DFT results

Q: What does DFT-r2SCAN give for HfV4Mo3 in P4/mmm?
A: The volume is 15 Å³/atom.

Task: estimate the DFT-PBEsol result for HP-Bi2O3 in P31c (+0.8% biaxial strain in the (10-10) plane).
Answer: energy relative to the unstrained cell 0.624 meV/atom and mean in-plane stress, positive in tension 0.793 GPa

Q: What does DFT-r2SCAN give for Mg2GaBiO6 in R3?
A: The energy of formation is -2.0 eV/atom.

Q: What does DFT-PBEsol give for TaW2Mo3 in P4/mmm?
A: The energy of formation is -0.1 eV/atom.

Q: What does DFT-r2SCAN give for BeCu2SnTe4 in I-4?
A: The lowest optical phonon at the zone centre (negative if imaginary) is 59.70 cm⁻¹.

Q: What does PET-OMAD-S (machine-learned potential) give for RbLiCaTe2 in I-4m2?
A: The bulk modulus is 14 GPa.

Task: estimate the DFT-PBEsol result for FrRbAg2Te2 in P-3m1.
Answer: energy of formation -0.6 eV/atom

Q: What does DFT-r2SCAN give for YInGe2O7 in C2 (+2% biaxial strain in the (001) plane, other dimensions held)?
A: The static permittivity is 10.

Task: estimate the DFT-PBEsol result for Cs2SrMnI6 in Fm-3m.
Answer: net moment 0.5 μB/atom

Q: What does LDA (VWN) give for LiTiRhSi in F-43m (remark: doubtful)?
A: The hole mass (harmonic mean over directions) is 1.117 m_e.

Q: What does DFT-PBEsol give for α-ThSi2-type LaSi2?
A: The density is 5.134 g/cm³, the mean distance to the nearest neighbour is 2.604 Å, the lattice constant a is 4.279 Å, the lattice constant c is 13.79 Å and the mean distance from the La site to its 12 nearest neighbours is 3.204 Å.
Experiment gives LaSi2 (I41/amd) a density of 5.17 g/cm³ (ThSi2 type) and a = 4.3, c = 13.84 Å.

Task: estimate the DFT-PBEsol result for BaSrCuO2Se in I4/mmm.
Answer: theoretical band gap 0.0 eV

Q: What does vdW-DF-cx give for Mg2Hg2SSe3 in P3m1?
A: The volume is 27 Å³/atom.

Q: What does DFT-HSE06 give for Pd2In3 in P-3m1 (-1% uniaxial strain along [11-20]) (remark: doubtful: differences from other cells or methods may come from unequal k-meshes, smearings or other settings; without LO-TO splitting)?
A: The top optical phonon is 184 cm-1.

Task: estimate the rev-vdW-DF2 result for FeTaTe3 in P21/m.
Answer: net moment 0.4 μB/atom

Task: estimate the HSE12s result for rutile (TiO2).
Answer: volume 10 Å³/atom
Experimentally, it has a volume of 10.40 Å³/atom (diffraction).